Calculated properties

crystal; symmetry; system; theory; remark; net magnetic moment [μB per atom]; lab value
TaMoIr2Co4; Amm2; -; HSE06; doubtful: the cell isn't fully relaxed; 0.89; -
Sr2IrBiO6; P-1; -; HSE06; not the ground state; 0.20; -
SrGd2NiO5; Immm; on the lattice of BaGd2NiO5; PBEsol; -; 1.69; -
Y2MnNi4P3; P-4m2; -; optB88-vdW+SOC; -; 0.33; -
Nb3Cr5C4; P4mm; (110)-layered antiferromagnetic order; optPBE-vdW; -; 0.00; -
YCr2AlO6; R3; -; PBEsol; -; 0.60; -
Ca2FeMoO6; Fm-3m; -; mBEEF; -; 0.40; Ca2FeMoO6 (monoclinic double perovskite, P21/c): saturation moment per atom 0.37 μB (ceramic, SQUID magnetometry)
YFeB; P4/nmm; +1% (001) biaxial strain; PBEsol+SOC; -; 0.21; -
CrRhNi2; F222; -; mBEEF; -; 0.18; -
CeRu2Si2; I4/mmm; -; PBEsol+U+SOC; -; 0.06; -
Mn2MoN; R-3m; -; r2SCAN; not the ground state; 1.31; -
Rh4Au2Ni5; P-1; using the Co2Rh4Ni5 cell parameters; HSE06; doubtful; 0.81; -
Sr2MnWO6; P2_1/c; +2.4% (100) biaxial strain; r²SCAN+rVV10; not the ground state; 0.50; -
IrNi3Co6Al2; P3m1; -; PBEsol; -; 0.83; -
CsAuMnTe2; Cmme; spin-parallel state; PBEsol; -; 1.00; -
BaCr2O5; Pmmn; -; r2SCAN; -; 0.00; -
Co2PtNi2Al5; Amm2; -; MS1; -; 0.20; -
TaRuPt4; F-43m; -; LAK; -; 0.26; -
Mn6RuPd; Pm-3; -; LDA; not the ground state; 1.72; -
MnS2; P6_3mc; -1.2% (0001) biaxial strain; optB88-vdW; -; 0.92; -
NbV2S2Se4; P3m1; FM ordering; r²SCAN+D3(BJ); doubtful; 0.31; -
Pt3Ni2; P-1; FM ordering; HSE06; -; 0.64; -
RhCo7; Fm-3m; +4.5% (001) biaxial strain; PBEsol; -; 1.57; -
YFeCd5; P4/mmm; -0.8% (110) biaxial strain; HSE12; not the ground state; 0.00; -
NbCo3; I4/mmm; -; r2SCAN; -; 0.69; NbCo3 (C15, Fd-3m): saturation moment per atom 0.128 μB
Ca3CoO; Pm-3m; spin-parallel state; HISS; -; 0.23; -
CoRuAgCu; Pmm2; -; r²SCAN+rVV10; -; 0.77; -
Fe2Co2Ga; R-3m; -; PBEsol+SOC; -; 1.49; -
MnRe2O8; P-3m1; +0.5% biaxial strain in the (0001) plane; OFR2; not the ground state; 0.45; -
Al7Mn2; C2/m; -; r2SCAN; -; 0.47; -
NiPd3; Cmmm; using the PtPd3 cell parameters; HSE06; -; 0.56; -
PrNiGe; P6_3/mmc; -; PBEsol+SOC; -; 0.55; -